DFT results

Cs2Pb2Cl3Br3 in Cm, under biaxial strain of +0.8% in the (100) plane by DFT-LDA -> longest distance from Cl to its first shell of neighbours 2.845 Å, strain normal to the (100) plane -0.917 %
Ti2GeSi3 in C2 by DFT (PBEsol) -> volume 14.3 Å³/atom
SrPbTi2O6 in Pmm2, +3% shear strain between [001] and [100] by MACE-MPA-0 (machine-learned potential) -> energy relative to the unstrained cell 2.200 meV/atom, shear stress 1.881 GPa
NbVO5 in Cm, under biaxial strain of -1.2% in the (010) plane by DFT (PBEsol) -> lattice constant a 12.10 Å, lattice constant b 3.730 Å, density 4.157 g/cm³, mean distance to the nearest neighbour 1.759 Å, longest distance from V to its first shell of neighbours 2.028 Å, strain normal to the (010) plane 0.857 %
SrTaSbO6 in F-43m by HSE06@PBE -> calculated band gap 4.90 eV
BaCaTi2O6 in P4/mmm by DFT (PBEsol) -> volume 12.0 Å³/atom
Gd2VB2 in Pnma by PBE+U -> net moment 2.69 μB/atom
RuCo in C2/m by DFT (PBE) -> shortest distance from Co to its first shell of neighbours 2.521 Å, longest distance from Co to its first shell of neighbours 2.647 Å
SiGe in Pmma, under biaxial strain of -1% in the (010) plane by rSCAN (remark: without LO-TO splitting) -> top optical phonon 500 cm-1; vs lab value: Si0.5Ge0.5 (diamond-type random alloy, Fd-3m): highest zone-centre phonon 490 cm⁻¹ (film, 300 K, Raman scattering)
ScIn2GaO6 in R3, -2% strain applied along the [1-100] axis by DFT (PBE) -> mean electron mass 0.29 m_e
Cs2Se3 in Cmc21 by DFT (PBEsol) -> mean electron mass 0.49 m_e
Ru5NiGe3Si3 in Imm2, +1.6% strain applied along the [010] axis by PET-OMAD-S (machine-learned potential) -> volume 12.8 Å³/atom
rutile GeO2 in P42/mnm, +1% uniaxial strain along [001] by rigid-ion Morse (force field) (remark: without LO-TO splitting) -> top optical phonon 972 cm-1; vs lab value: unstrained GeO2 (rutile-type, P42/mnm): highest zone-centre phonon 873 cm⁻¹ (300 K, micro-Raman spectroscopy)
Sr2MgBiO6 in Fm-3m by DFT (PBE) -> volume 14.1 Å³/atom
A15 Mo3Ge by DFT-LDA -> volume 14.6 Å³/atom
YIn2N3 in P-3m1 by optB88-vdW (remark: doubtful) -> hole mass (harmonic mean over directions) 0.675 m_e